{"formula": "orthorhombic tungsten molybdenum sulfide (WMoS4)", "sg": "Amm2, No. 38", "case": "vanadium on the W site, 25% V doping", "xc": "DFT-r2SCAN", "computed widest gap near the Fermi level [eV]": 0.849, "computed gap between filled and empty levels [eV]": 0.000, "measured": "undoped WMoS4 (alloy, P63/mmc): band gap = 1.4 eV (photoluminescence at ambient conditions)"}
{"formula": "orthorhombic barium hafnium selenide (BaHfSe3)", "sg": "Cmcm, No. 63", "case": "(010) facet, 10.7-Å-thick slab", "xc": "HISS+SOC", "computed smallest direct gap [eV]": 1.450}
{"formula": "Hf2TaS4Se2", "sg": "C2/m", "case": "sheet, 1 layer", "xc": "rVV10", "cleavage energy [J/m²]": 0.39}
{"formula": "monoclinic AsBr2IZn3", "sg": "Pm, No. 6", "case": "neutral I-on-Br antisite defect (2-fold site), 28-atom supercell, referenced to the pure elements", "xc": "DFT-HSE06", "remark": "doubtful: it includes the strain energy of another functional's geometry", "formation energy [eV]": 0.50}
{"formula": "trigonal Ga3Ge2O14Sr3Ta", "sg": "P321, No. 150", "case": "neutral O vacancy (next to 1 Ga and 1 Ge), 46-atom supercell, referenced to the pure elements", "xc": "MACE-MPA-0 (machine-learned potential)", "formation energy [eV]": 4.06}
{"formula": "monoclinic tungsten indium oxide (WInO4)", "sg": "P21/c, No. 14", "case": "(010) facet, 7.2-Å-thick slab", "xc": "DFT-PBEsol", "surface energy [J/m²]": 0.91}
{"formula": "tetragonal lead tin telluride (Pb4SnTe5)", "sg": "I4/mmm, No. 139", "case": "(100) facet, 6.8-Å-thick slab", "xc": "DFT-r2SCAN", "remark": "doubtful", "work function [eV]": 4.21}
{"formula": "monoclinic yttrium zinc silicide (Y3Zn2Si4)", "sg": "C2/m, No. 12", "case": "(010) facet, 8.1-Å-thick slab", "xc": "vdW-DF2", "remark": "doubtful: it includes the strain energy of another functional's geometry", "surface energy [J/m²]": 0.81}
{"formula": "orthorhombic Al2GaRhSc3Sn2", "sg": "Amm2, No. 38", "case": "(010) facet, 12.0-Å-thick slab", "xc": "r2SCAN+rVV10", "work function [eV]": 3.82}
{"formula": "monoclinic Ge2PtS2Te2", "sg": "C2/m, No. 12", "xc": "r2SCAN+D3(BJ)", "computed smallest direct gap [eV]": 0.523}
{"formula": "rhombohedral cesium nickel fluoride (CsNiF3)", "sg": "R3m, No. 160", "case": "Co on the Ni site (site 1 of 2), 1/6 substitution", "xc": "AM05", "net spin moment of the cell [μB]": 5, "largest spin moment on one atom [μB]": 2.640}
{"formula": "W", "sg": "Pm-3n", "case": "Pb substituting for W (12-fold site), 1 in 32", "xc": "DFT-PBEsol", "density of states within about 0.4 eV of the Fermi level [states/eV per atom]": 0.565}
{"formula": "Ba2IrCuS4O2", "sg": "C2/m", "xc": "N12", "remark": "doubtful", "density of states within about 0.4 eV of the Fermi level [states/eV per atom]": 0.699}
{"formula": "monoclinic calcium manganese fluoride (CaMnF6)", "sg": "C2/m, No. 12", "xc": "DFT (LDA)", "largest spin moment on one atom [μB]": 2.784}
{"formula": "Pd2Ni3", "sg": "Pm", "xc": "MACE-MPA-0 (machine-learned potential)", "bulk modulus [GPa]": 181}
{"formula": "orthorhombic In2SSe", "sg": "Pmn21, No. 31", "case": "nanosheet, N = 2 layers", "xc": "TASK", "electron affinity [eV]": 3.83}
{"formula": "hexagonal GeRh2SiZn4", "sg": "P-6m2, No. 187", "case": "Au on the Rh site (next to 3 Ge and 8 Zn), 1/8 substitution", "xc": "SevenNet-l3i5 (machine-learned potential)", "substitution energy [eV]": 1.39}
{"formula": "rhombohedral Mg-Sc-Fe compound MgSc3Fe8", "sg": "R3m, No. 160", "case": "neutral Sc vacancy (next to 12 Fe and 4 Sc), 36-atom supercell, referenced to the pure elements", "xc": "MACE-MPA-0 (machine-learned potential)", "formation energy [eV]": 3.14}
{"formula": "tetragonal Y-Sc-Pd compound YSc4Pd5", "sg": "P4/mmm, No. 123", "case": "(101) facet, 9.8-Å-thick slab", "xc": "DFT-r2SCAN", "surface energy [J/m²]": 1.59}
{"formula": "cubic Ni2O4Si", "sg": "Fd-3m, No. 227", "case": "Mg on the Ni site, 1/8 substitution", "xc": "r2SCAN+rVV10", "net spin moment of the cell [μB]": 14, "largest spin moment on one atom [μB]": 1.659}
{"formula": "Nb4Te5S", "sg": "Cm", "xc": "DFT-PBEsol", "formation energy [eV per atom]": -0.56}
{"formula": "tetragonal Sr-Ca-Zn-Sn compound Sr2CaZn3Sn4", "sg": "P-4m2, No. 115", "case": "neutral Zn-on-Sn antisite defect (site 2 of 3), 30-atom simulation cell", "xc": "MS-B86bl", "density of states within about 0.4 eV of the Fermi level [states/eV per atom]": 0.317}
{"formula": "monoclinic Ge3Si", "sg": "P21/m, No. 11", "case": "neutral Si vacancy, Ge-rich growth conditions, 32-atom supercell, +2% in-plane biaxial strain, (001)-oriented (hexagonal parent {10-10})", "xc": "MACE-MPA-0 (machine-learned potential)", "remark": "doubtful: a label or description may not fit the structure that was computed", "formation energy [eV]": 2.16}
{"formula": "Mg2MnSe3", "sg": "Cm", "case": "neutral Mn vacancy, 30-atom cell", "xc": "DFT-r2SCAN", "remark": "not the ground state", "mean outward shift of the defect site's first shell of neighbours [Å]": 0.027, "largest shift of a host atom [Å]": 0.194}
{"formula": "monoclinic ClCs5F4", "sg": "C2/m, No. 12", "case": "neutral F vacancy (site 1 of 2), 30-atom supercell, referenced to the pure elements", "xc": "DFT (LDA)", "remark": "doubtful: it includes the strain energy of another functional's geometry", "formation energy [eV]": 6.11}
{"formula": "rhombohedral Rh-Zn-Sn compound Rh2ZnSn4", "sg": "R-3m, No. 166", "xc": "DFT-PBEsol", "lowest optical phonon at the zone centre (negative if imaginary) [cm⁻¹]": 58.10}
{"formula": "monoclinic As3B2In2P", "sg": "Cm, No. 8", "case": "(010) facet, 3.7-Å-thick slab", "xc": "HSE12s", "ionization energy [eV]": 5.70}
{"formula": "FeCo2Ni2", "sg": "I4mm", "case": "(110) surface, 5.2 Å film", "xc": "DFT-HSE06", "magnetic moment [μB per atom]": 1.72}
{"formula": "trigonal C4Mo2SiTi", "sg": "P3m1, No. 156", "case": "(11-20) facet, 6.6-Å-thick slab", "xc": "PET-OMAD-S (machine-learned potential)", "surface energy [J/m²]": 1.96}
{"formula": "rhombohedral sodium zirconium sulfide (NaZrS2)", "sg": "R-3m, No. 166", "case": "(11-20) facet, 7.2-Å-thick slab", "xc": "r2SCAN+SOC", "work function [eV]": 3.51}
{"formula": "tantalum tungsten carbide (TaWC2)", "case": "thin (11-20)-oriented layer, approx. thickness 7 Å, Ti instead of the outermost Ta", "xc": "DFT-HSE06", "density of states within about 0.2 eV of the Fermi level [states/eV per atom]": 0.242, "spin polarisation near the Fermi level [%]": 12.07, "largest spin moment on one atom [μB]": 0.198}
{"formula": "tetragonal magnesium yttrium manganese boride (MgY2MnB)", "sg": "P4/mmm, No. 123", "xc": "DFT-HSE06", "computed band gap [eV]": 0.00}